First-principles data

C₈O₄Te₂ (space group No. 58) by HSE06+D3 -> lattice constant a 4.424 Å, lattice constant b 8.869 Å, lattice constant c 12.11 Å, density 2.904 g/cm³, mean distance to the nearest neighbour 1.379 Å, shortest distance from C to its first shell of neighbours 1.205 Å
YRu (space group Pm-3m), -1.5% uniaxial strain along [111] by DFT (r2SCAN) -> lattice constant a 3.388 Å, density 8.111 g/cm³, mean distance to the nearest neighbour 2.894 Å, shortest distance from Y to its first shell of neighbours 2.894 Å, longest distance from Y to its first shell of neighbours 2.948 Å, mean transverse strain 0.566 %
Be3Zn3SeTe5 (space group P3m1) by DFT-PBEsol -> lattice constant a 4.067 Å, lattice constant c 20.16 Å, density 5.404 g/cm³, mean distance to the nearest neighbour 2.446 Å
RuZn7 (space group Fm-3m) by DFT (r2SCAN) -> lattice constant a 7.607 Å, density 8.429 g/cm³, mean distance to the nearest neighbour 2.690 Å, shortest distance from Ru to its first shell of neighbours 2.690 Å, longest distance from Ru to its first shell of neighbours 2.690 Å
CrPd₂Ag (space group No. 123) by DFT-PBEsol -> lattice constant a 3.979 Å, lattice constant c 3.734 Å, density 10.47 g/cm³, mean distance to the nearest neighbour 2.729 Å, shortest distance from Pd to its first shell of neighbours 2.729 Å, longest distance from Pd to its first shell of neighbours 2.814 Å
NbAu₆Ag (space group No. 12), -1.2% [001] uniaxial strain by DFT (r2SCAN) -> lattice constant a 9.076 Å, lattice constant b 4.176 Å, lattice constant c 8.254 Å, density 16.48 g/cm³, mean distance to the nearest neighbour 2.861 Å, shortest distance from Ag to its first shell of neighbours 2.900 Å
Sr₂RhCdN (space group No. 123), -1% [001] uniaxial strain by DFT (r2SCAN) -> lattice constant a 5.485 Å, lattice constant c 3.787 Å, density 5.895 g/cm³, mean distance to the nearest neighbour 2.521 Å, shortest distance from Rh to its first shell of neighbours 1.894 Å, longest distance from Rh to its first shell of neighbours 1.894 Å
InAu₂Sb (space group No. 123) by DFT (r2SCAN) -> lattice constant a 4.010 Å, lattice constant c 5.722 Å, density 11.38 g/cm³, mean distance to the nearest neighbour 2.836 Å
Zr2Pt2Se7Te (space group P3m1) by r2SCAN+D3(BJ) -> lattice constant a 3.790 Å, lattice constant c 23.10 Å, density 7.241 g/cm³, mean distance to the nearest neighbour 2.621 Å, shortest distance from Te to its first shell of neighbours 2.613 Å, longest distance from Te to its first shell of neighbours 2.613 Å
ordered Mg₀.₅Zn₀.₅O (space group No. 8), (001) plane strained biaxially by +1.6% by DFT (r2SCAN) -> lattice constant a 11.94 Å, lattice constant b 3.316 Å, lattice constant c 7.504 Å, density 4.213 g/cm³, mean distance to the nearest neighbour 1.976 Å, shortest distance from Zn to its first shell of neighbours 1.976 Å
Ru8Si (space group I4/mmm), -2.4% uniaxial strain along [110] by DFT (r2SCAN) -> lattice constant a 7.960 Å, lattice constant c 3.801 Å, density 11.55 g/cm³, mean distance to the nearest neighbour 2.607 Å, shortest distance from Ru to its first shell of neighbours 2.591 Å, longest distance from Ru to its first shell of neighbours 2.739 Å
PdGeS₂Se (space group No. 12), (010) plane strained biaxially by -0.75% by r2SCAN+rVV10 -> lattice constant a 14.21 Å, lattice constant b 3.510 Å, lattice constant c 9.293 Å, density 4.840 g/cm³, mean distance to the nearest neighbour 2.283 Å, shortest distance from Se to its first shell of neighbours 2.375 Å
ScGeSbSe4 (space group R3m), +1.6% biaxial strain in the (0001) plane by r2SCAN+rVV10 -> lattice constant a 3.963 Å, lattice constant c 39.29 Å, density 5.175 g/cm³, mean distance to the nearest neighbour 2.702 Å, shortest distance from Sb to its first shell of neighbours 2.753 Å, longest distance from Sb to its first shell of neighbours 3.083 Å
Sb₄Te₃ (space group No. 166), (0001) plane strained biaxially by -0.75% by r2SCAN+D3(BJ) -> lattice constant a 4.268 Å, lattice constant c 84.87 Å, density 6.474 g/cm³, mean distance to the nearest neighbour 2.992 Å, shortest distance from Te to its first shell of neighbours 2.990 Å, longest distance from Te to its first shell of neighbours 3.163 Å [observed: unstrained Sb4Te3 (R-3m): a = 4.275, c = 83.564 Å (293 K, diffraction)]
CuCdGe₂As₄ (space group No. 82), (001) plane strained biaxially by +2.4% by DFT (r2SCAN) -> lattice constant a 5.901 Å, lattice constant c 10.84 Å, density 5.463 g/cm³, mean distance to the nearest neighbour 2.445 Å, shortest distance from Ge to its first shell of neighbours 2.454 Å, longest distance from Ge to its first shell of neighbours 2.475 Å
La4PdAg3 (space group Pmm2), -1.5% biaxial strain in the (001) plane by DFT (r2SCAN) -> lattice constant a 3.979 Å, lattice constant b 4.820 Å, lattice constant c 11.59 Å, density 7.365 g/cm³, mean distance to the nearest neighbour 3.092 Å, shortest distance from La to its first shell of neighbours 3.115 Å
CdSn₅Te₆ (space group No. 12), (001) plane strained biaxially by +1% by DFT (r2SCAN) -> lattice constant a 7.814 Å, lattice constant b 13.54 Å, lattice constant c 7.682 Å, density 6.387 g/cm³, mean distance to the nearest neighbour 3.133 Å, shortest distance from Sn to its first shell of neighbours 3.165 Å
Rb2KAg3Sb2 (space group R-3m), -2% biaxial strain in the (10-10) plane by DFT (r2SCAN) -> lattice constant a 6.452 Å, lattice constant c 22.46 Å, density 4.901 g/cm³, mean distance to the nearest neighbour 3.086 Å, shortest distance from Rb to its first shell of neighbours 3.580 Å, longest distance from Rb to its first shell of neighbours 4.133 Å
Ta₂Se₃ (space group No. 11), (100) plane strained biaxially by +0.75% by DFT (r2SCAN) -> lattice constant a 6.588 Å, lattice constant b 3.451 Å, lattice constant c 9.340 Å, density 9.683 g/cm³, mean distance to the nearest neighbour 2.576 Å, shortest distance from Se to its first shell of neighbours 2.512 Å [observed: Ta2Se3 (P21/m): a = 6.495, b = 3.408, c = 9.206 Å (cell quoted from ICSD 42982, on the paper's own axes); unstrained Ta2Se3 (Mo2S3 type, P21/m): density = 10.04 g/cm³ (X-ray density, X-ray diffraction)]
C₆H₅I₂N (space group No. 19), (010) plane strained biaxially by +1% by r2SCAN+D3(BJ) -> lattice constant a 4.433 Å, lattice constant b 10.73 Å, lattice constant c 17.10 Å, density 2.816 g/cm³, mean distance to the nearest neighbour 1.279 Å, shortest distance from H to its first shell of neighbours 1.012 Å [observed: C6H5I2N (P212121): a = 4.387, b = 10.963, c = 16.978 Å (200 K, diffraction, on the paper's own axes)]
In₂Ga₂PSb₃ (space group No. 156), (0001) plane strained biaxially by -0.8% by DFT (r2SCAN) -> lattice constant a 4.326 Å, lattice constant c 14.52 Å, density 5.402 g/cm³, mean distance to the nearest neighbour 2.644 Å, shortest distance from P to its first shell of neighbours 2.559 Å, longest distance from P to its first shell of neighbours 2.578 Å
Y5O7 (space group C2/m), +4.5% uniaxial strain along [010] by DFT (r2SCAN) -> lattice constant a 10.89 Å, lattice constant b 3.401 Å, lattice constant c 9.436 Å, density 5.503 g/cm³, mean distance to the nearest neighbour 2.276 Å, shortest distance from Y to its first shell of neighbours 2.212 Å
MgTaRu₂ (space group No. 123) by DFT-PBEsol -> lattice constant a 3.115 Å, lattice constant c 6.233 Å, density 11.19 g/cm³, mean distance to the nearest neighbour 2.681 Å
Hf4BP3 (space group Pm-3m), at 3 GPa by DFT (r2SCAN) -> lattice constant a 5.101 Å, density 10.23 g/cm³, mean distance to the nearest neighbour 2.551 Å, shortest distance from P to its first shell of neighbours 2.551 Å, longest distance from P to its first shell of neighbours 2.551 Å, change in volume -1.788 %
NaAc₂FeO₆ (space group No. 225) by DFT (r2SCAN) (remark: not the ground state) -> lattice constant a 7.942 Å, density 8.338 g/cm³, mean distance to the nearest neighbour 2.059 Å
NiCo₂CuAl₄ (space group No. 166) by DFT (r2SCAN) -> lattice constant a 4.048 Å, lattice constant c 19.89 Å, density 6.141 g/cm³, mean distance to the nearest neighbour 2.456 Å
KVS₂O₈ (space group No. 12) by DFT (r2SCAN) -> lattice constant a 8.200 Å, lattice constant b 5.160 Å, lattice constant c 7.809 Å, density 2.844 g/cm³, mean distance to the nearest neighbour 1.625 Å, β of the conventional cell 94.29 °
SnGeS2Se2 (space group Cm), -1% biaxial strain in the (100) plane by HSE06+D3 -> lattice constant a 13.84 Å, lattice constant b 3.577 Å, lattice constant c 6.203 Å, density 4.989 g/cm³, mean distance to the nearest neighbour 2.483 Å, shortest distance from Ge to its first shell of neighbours 2.424 Å
Cu₃Al (space group No. 59) by DFT (r2SCAN) -> lattice constant a 4.193 Å, lattice constant b 5.109 Å, lattice constant c 4.502 Å, density 7.494 g/cm³, mean distance to the nearest neighbour 2.549 Å
V₁₁Co (space group No. 71), -2.4% [001] uniaxial strain by DFT (r2SCAN) -> lattice constant a 4.302 Å, lattice constant b 5.957 Å, lattice constant c 12.01 Å, density 6.681 g/cm³, mean distance to the nearest neighbour 2.481 Å, shortest distance from V to its first shell of neighbours 2.479 Å
Sn₄Ge₄SeSTe₆ (space group No. 2), (001) plane strained biaxially by +1.2% by DFT (r2SCAN) -> lattice constant a 7.531 Å, lattice constant b 8.647 Å, lattice constant c 8.602 Å, density 5.957 g/cm³, mean distance to the nearest neighbour 2.891 Å, shortest distance from S to its first shell of neighbours 2.851 Å
CuInSnTeSe₃ (space group No. 1) by hybrid DFT (HSE06) -> lattice constant a 5.844 Å, lattice constant b 5.812 Å, lattice constant c 7.073 Å, density 5.497 g/cm³, mean distance to the nearest neighbour 2.526 Å, shortest distance from Cu to its first shell of neighbours 2.472 Å